Computed values

RPBE on rescaled PBEsol geometries run on scandium trialuminide, (132) slab, L12 structure, unreconstructed, vicinal to (111), second lowest-energy edge termination in PBEsol at midway chemical potentials, whose least coordinated atom is Al with 6 neighbours, with 0.33 fewer Sc atoms per period than the crystal and its terraces would have (remark: not checked against measurements) finished: work function Φ = 4.2 eV
r2SCAN run on Cu in Fm-3m, cleavage through a sheet of interstitial H in the (111) plane, 9.04 H per nm² or 1 per 2 primitive cells of the plane, neutral cell, cut between atomic planes 2.06 Å apart, with H on the relaxed surface after cleaving finished: work function Φ (of the face with H) = 4.8 eV
rev-vdW-DF2 run on iridium monosilicide in Pnma, no. 62, (001) slab, outer planes as cut: Si/Ir/Ir/Si at depths of 0.0/0.9/1.4/2.3 Å, axes: 5.6 × 3.3 × 6.3 Å (remark: not checked against measurements) finished: work function Φ = 5.0 eV [experimental value: IrSi (Pnma): work function 5.08 eV (photoemission in UHV)]
RPBE on rescaled PBEsol geometries run on NiAl in Pm-3m, (320) surface, unreconstructed, vicinal to (110), second lowest-energy edge termination in PBEsol at midway chemical potentials, whose least coordinated atom is Ni with 8 neighbours, with 0.5 fewer Al atoms per period than the crystal and its terraces would have (remark: not checked against measurements) finished: work function Φ = 4.5 eV [experimental value: NiAl (Pm-3m): work function 4.8 eV (single crystal, (110) face)]
RPBE//rev-vdW-DF2 run on RhSi in Pnma, (102) surface, outer planes as cut: Rh/Si/RhSi/Si at depths of 0.0/0.1/0.5/0.8 Å, axes: 5.6 × 3.1 × 6.4 Å (remark: not checked against measurements) finished: work function Φ = 4.7 eV
r²SCAN+rVV10 on rescaled PBEsol geometries run on ruthenium in P63/mmc, no. 194, (20-21) slab, vicinal, unreconstructed, terrace plane: (10-10), terrace termination: short d12, edge termination: lowest PBEsol energy, min. CN: 8 (Ru) (remark: not checked against measurements) finished: work function Φ = 4.9 eV [experimental value: Ru (hcp, P63/mmc): work function 4.71 eV (298 K)]
r²SCAN+rVV10 run on bare tetragonal W2N(001), of the β-Mo2N type, in the lower form that is left once adsorbed atomic F is removed (remark: the clean slab may have lower forms; the surface is metastable, as it has a lower form) finished: work function Φ = 3.8 eV
RPBE//rev-vdW-DF2 run on Al3Ti in I4/mmm, (211) surface, outer planes as cut: Ti/Al/Al/Al at depths of 0.0/0.4/0.8/1.3 Å, axes: 3.8 × 3.8 × 8.6 Å (remark: not checked against measurements) finished: work function Φ = 3.5 eV
rev-vdW-DF2 run on vanadium disilicide in P6222, no. 180, (10-12) slab, outer planes as cut: V/VSi/Si/Si2 at depths of 0.0/0.4/0.8/1.2 Å (remark: not checked against measurements) finished: work function Φ = 4.3 eV [experimental value: VSi2 (P6222): work function 3.2 eV (298 K)]
r²SCAN+rVV10 run on Ti(0001) under 3% of biaxial compression (remark: the clean slab's structure differs between functionals) finished: work function Φ = 4.1 eV
r²SCAN+rVV10 on rescaled PBEsol geometries run on ruthenium aluminide in Pm-3m, no. 221, (301) slab, unreconstructed, vicinal to Al-ended (100), second lowest-energy edge termination in PBEsol at midway chemical potentials, whose least coordinated atom is Al with 8 neighbours, with 0.5 fewer Al atoms per period than the crystal and its terraces would have (remark: not checked against measurements) finished: work function Φ = 4.1 eV
optB88-vdW//rev-vdW-DF2 run on Ni2Al3 in P-3m1, (10-10) surface, outer planes as cut: Al/AlNi/AlNi/Al at depths of 0.0/1.2/2.3/3.5 Å, axes: 4.0 × 4.0 × 4.9 Å (remark: not checked against measurements) finished: work function Φ = 4.1 eV
RPBE//rev-vdW-DF2 run on WSi2 in I4/mmm, (101) surface, outer planes as cut: Si/W/Si/Si at depths of 0.0/1.0/2.0/3.0 Å, axes: 3.2 × 3.2 × 7.9 Å (remark: not checked against measurements) finished: work function Φ = 4.9 eV [experimental value: WSi2 (I4/mmm): work function 4.62 eV]
optB88-vdW//rev-vdW-DF2 run on scandium monosilicide in Cmcm, no. 63, (201) slab, axes: 4.0 × 9.9 × 3.7 Å (remark: not checked against measurements) finished: work function Φ = 3.9 eV
r²SCAN+rVV10 run on Mo(110), with half a layer of O in threefold hollows (2×1) finished: work function Φ = 5.2 eV
r²SCAN+rVV10//rev-vdW-DF2 run on pentamolybdenum trisilicide in I4/mcm, no. 140, (110) slab, outer planes as cut: Mo2/Mo2Si2/Mo2/Si at depths of 0.0/1.4/2.7/3.6 Å, axes: 9.7 × 9.7 × 4.9 Å (remark: not checked against measurements) finished: work function Φ = 3.8 eV